Calculated properties

Task: estimate the CHGNet 0.3.0 (machine-learned potential) result for the hcp Cd (10-10) surface (5.1 Å slab).
Answer: specific surface energy 0.18 J/m^2
As measured, Cd (phase not stated) has a mean surface energy of 0.67 J/m² (573 K).

Task: estimate the DFT-HSE06 result for the SnGe3Te4 (0 1 0) surface [#8] (8.4 Å slab).
Answer: theoretical lowest direct band-gap energy E_dir 0.906 eV

Q: What does DFT-PBEsol give for the CdGeP2 (11-20) surface [#160] (8.0 Å slab)?
A: The mean nearest-neighbour distance is 2.332 angstrom, the film thickness (nucleus to nucleus) is 7.150 angstrom and the minimum distance between any two atoms is 2.216 angstrom.

Task: estimate the DFT-r2SCAN result for the ThCd3 (0001) surface [#194] (7.3 Å slab) (remark: doubtful).
Answer: electronic DOS in a window of about ±0.2 eV centered on the Fermi energy 0.751 states/eV per atom

Task: estimate the DFT (LDA) result for an Al_In center in InGa3Se2S2 [#156] (substituted fraction x = 1/4) (remark: doubtful: it includes the strain energy of another functional's geometry).
Answer: substitution energy -0.96 eV

Q: What does DFT-PBEsol give for ZrTiN2 [#12]?
A: The electronic DOS in a window of about ±0.4 eV centered on the Fermi energy is 0.407 states/eV per atom.

Q: What does PBE+rVV10L give for a two-dimensional crystal of AsP [#5] (3-layer slab) (remark: doubtful: the gap is so narrow that the bands may be crossed or inverted)?
A: The theoretical lowest direct band-gap energy E_dir is 0.069 eV.
Experimentally, bulk P0.5As0.5 (alloy, Cmce) has a band gap of 0.26 eV (absorption edge from polarised infrared reflection).

Q: What does DFT-PBE give for the SnO2 (1 0 0) surface [#87] (5.4 Å slab)?
A: The ionization potential (IP) is 6.88 eV.
Experimentally, SnO2 (P42/mnm) has an ionisation energy of 8.6 eV.

Q: What does DFT-r2SCAN give for a Ge_Si center in Y5Si3 [#193] (substituted fraction x = 1/12)?
A: The electronic DOS in a window of about ±0.4 eV centered on the Fermi energy is 0.550 states/eV per atom.

Q: What does DFT-PBEsol give for γ-Ni2SiO4?
A: The lattice parameter a is 8.022 angstrom.
Experimentally, it has a = 8.044 Å (spinel, single crystal, single-crystal X-ray diffraction).

Task: estimate the MS2 result for the CdHgSeTe (11-20) surface [#160] (6.7 Å slab).
Answer: ionization potential (IP) 5.35 eV

Task: estimate the DFT (LDA) result for CaZrO3 [#156].
Answer: C33 181.2 GPa, C44 88.38 GPa, ν (Hill average) 0.361, v_L (polycrystal) 6.711 km/s, isotropic aggregate V_S 3.127 km/s and Θ_D (elastic) 457.2 K